First-principles data

formula, symmetry, theory, mean atomic volume [Å^3/atom], lab value
NiB, Cmcm, DFT (LDA), 7.7, volume = 8.02 Å³/atom (diffraction)